DFT results

Compound & Space group & Case & Method & Remark & Result & experimental value \\
\hline
tetragonal InBN$_2$ & No. 122 & (110) surface, 4.8 Å slab & DFT (r2SCAN) & - & surface energy γ 1.2 J/m^2 & - \\
AuIn & Cmcm & (001) surface, 12.8 Å film & OFR2 & doubtful: it includes the strain energy of another functional's geometry & surface energy γ 0.9 J/m^2 & - \\
orthorhombic YBO$_2$Se & No. 36 & - & DFT (r2SCAN) & - & theoretical widest DOS gap near the Fermi level E$_F$ 2.775 eV; theoretical ε(lowest unoccupied) − ε(highest occupied) 2.775 eV & band gap 3.45 eV (optical) \\
orthorhombic Zn$_5$AlY$_4$ & No. 38 & - & hybrid DFT (HSE06) & - & near-Fermi-level density of states (DOS, window half-width ≈ 0.4 eV) 0.636 states/eV per atom & - \\